Within r2SCAN+SOC, trigonal RbK3Na2Sb2 [P3m1, no. 156] is found to have a hole mass (harmonic mean over directions) of 0.705 m_e.
Within DFT-r2SCAN, orthorhombic Y2Fe2Ga [Immm, no. 71] (remark: without LO-TO splitting) is found to have a top optical phonon of 231 cm-1.
triclinic C2BrNO [P-1, no. 2] was studied in SevenNet-l3i5+D3(BJ) (machine-learned potential) (remark: without LO-TO splitting), where its top optical phonon equals 2279 cm-1.
rhombohedral InAl3NSb3 [R3m, no. 160] was studied in DFT-PBEsol, where its density of states within about 0.2 eV of the Fermi level equals 0.127 states/eV per atom, its shear modulus (Hill average) equals 22.56 GPa, its Young's modulus (Hill average) equals 59.92 GPa, its elastic constant C11 equals 86.07 GPa, its elastic constant C12 equals 43.55 GPa and its elastic constant C13 equals 38.03 GPa.
D03 Mg3La was studied in DFT-HSE06, where its volume equals 26 Å³/atom. Experiment gives Mg3La (Fm-3m) a volume of 26.16 Å³/atom (diffraction).
Within HSEsol+SOC, hexagonal Sr5Mg [P-6m2, no. 187] is found to have a volume of 50 Å³/atom.
Within DFT-PBEsol, tetragonal HfZrSn [I4mm, no. 107] (remark: without LO-TO splitting) is found to have a top optical phonon of 191 cm-1.
Within DFT-r2SCAN, Pt5In [P-62m] (+0.8% biaxial strain in the (0001) plane) is found to have a lowest optical phonon at the zone centre (negative if imaginary) of 58.12 cm⁻¹.
tetragonal ScHfCu4 [P4/mmm, no. 123] was studied in PET-MAD-S 1.6 (machine-learned potential), where its lowest optical phonon at the zone centre (negative if imaginary) equals 76.13 cm⁻¹.
monoclinic MoWGe2Si2 [C2/m, no. 12] was studied in PET-MAD-S 1.6 (machine-learned potential), where its energy of formation equals -0.2 eV/atom.
Within DFT-r2SCAN, trigonal Zn8Te7S [P3m1, no. 156] is found to have a volume of 27 Å³/atom.
trigonal Pd2Zn3 [P-3m1, no. 164] was studied in PET-OMat-S (machine-learned potential) (remark: without LO-TO splitting), where its top optical phonon equals 207 cm-1.
cubic Al2VAsO8 [F-43m, no. 216] was studied in MACE-MPA-0 (machine-learned potential), where its shear modulus (Hill average) equals 57.30 GPa, its Young's modulus (Hill average) equals 155.6 GPa, its highest zone-centre vibration of the computed cell equals 975.9 cm⁻¹, its energy of mixing from AlVO4 and AlAsO4 in the Fd-3m structure equals -14.77 meV/atom and its Poisson's ratio (Hill average) equals 0.357.
orthorhombic BeMn2O3 [Imm2, no. 44] was studied in PET-OMat-S (machine-learned potential) (remark: not the ground state), where its shear modulus (Hill average) equals 42.58 GPa, its Young's modulus (Hill average) equals 114.4 GPa, its Poisson's ratio (Hill average) equals 0.343, its longitudinal speed of sound in a polycrystal equals 6.631 km/s, its transverse speed of sound in a polycrystal equals 3.239 km/s and its elastic Debye temperature equals 481.6 K.
tetragonal MoNi [P4/mmm, no. 123] was studied in r2SCAN+rVV10, where its density of states within about 0.2 eV of the Fermi level equals 1.069 states/eV per atom, its mean Fermi velocity equals 3.950 10⁵ m/s, its Drude plasma energy (mean over directions) equals 6.901 eV, its Drude plasma energy (in the basal plane) equals 7.404 eV, its Drude plasma energy (along c) equals 5.765 eV and its resistivity times mean free path, ρλ (mean over directions) equals 5.646 10⁻¹⁶ Ω m².
trigonal Sc2In3Ga3N8 [P3m1, no. 156] was studied in DFT-PBEsol (remark: doubtful), where its static permittivity equals 13.
cubic TaIrCu4 [F-43m, no. 216] was studied in DFT-PBEsol (remark: doubtful: two programs disagree under PBEsol), where its Drude plasma energy (mean over directions) equals 2.389 eV and its resistivity times mean free path, ρλ (mean over directions) equals 34.35 10⁻¹⁶ Ω m².
rhombohedral K4AgCl5 [R-3m, no. 166] was studied in r2SCAN+D3(BJ)-ATM, where its lowest optical phonon at the zone centre (negative if imaginary) equals 42.75 cm⁻¹, its mean electronic relative permittivity equals 2.566, its long-wavelength refractive index (mean over directions) equals 1.602 and its birefringence (extraordinary less ordinary index) equals -0.044.
Within DFT-PBEsol, B3PAsSb [Cm] (remark: doubtful) is found to have a static permittivity of 11.
Within HISS, monoclinic Cd3STeSe [Cm, no. 8] is found to have a hole mass (harmonic mean over directions) of 0.308 m_e and an energy of mixing from Cd3STe2 and Cd3SSe2 in the P3m1 structure of 4.885 meV/atom.
tetragonal MgTaPt2 [P4/mmm, no. 123] was studied in DFT-PBEsol, where its elastic Debye temperature equals 327.9 K.
tetragonal SrGaTlS4 [P4/nbm, no. 125] was studied in DFT-PBEsol (remark: doubtful: two programs disagree under PBEsol), where its calculated band gap equals 1.4 eV.
Within r2SCAN+D3(BJ), HfOI2 [Cm] is found to have a lattice constant a of 6.423 Å, a lattice constant b of 3.708 Å, a lattice constant c of 8.333 Å, a density of 7.763 g/cm³, a mean distance to the nearest neighbour of 2.620 Å and a mean distance from Hf to its 3 nearest neighbours of 2.141 Å.
Within DFT-PBEsol, orthorhombic InGaSSe [Pmn2_1, no. 31] is found to have an elastic Debye temperature of 239.6 K.
Within MACE-MPA-0 (machine-learned potential), orthorhombic K2Li4BiSb [Pmm2, no. 25] (-2.25% uniaxial strain parallel to [001]) is found to have a lowest optical phonon at the zone centre (negative if imaginary) of 58.91 cm⁻¹.
Within DFT-r2SCAN, monoclinic GaAl3As2BiSb [Cm, no. 8] is found to have a lowest optical phonon at the zone centre (negative if imaginary) of 45.83 cm⁻¹.
cubic PdAl2F6 [Fm-3m, no. 225] was studied in mBJ, where its hole mass (harmonic mean over directions) equals 2.102 m_e.
Within DFT-PBEsol, Y2Fe2CSi2 [C2/m] is found to have a lowest optical phonon at the zone centre (negative if imaginary) of 148.5 cm⁻¹.
orthorhombic In2Ga2AsSb3 [Pmm2, no. 25] (-1% (100) biaxial strain) was studied in SevenNet-0 (machine-learned potential), where its energy relative to the unstrained cell equals 1.202 meV/atom and its mean in-plane stress, positive in tension equals -0.605 GPa.
Within DFT-PBEsol, tetragonal ZrMoRu [I4mm, no. 107] is found to have a bulk modulus of 211 GPa.
Within DFT-PBEsol, rhombohedral Ta2GaSi [R3m, no. 160] is found to have an energy of formation of 0.0 eV/atom.
Within DFT-r2SCAN, rhombohedral CsYTe2 [R3m, no. 160] is found to have a hole mass (harmonic mean over directions) of 0.441 m_e.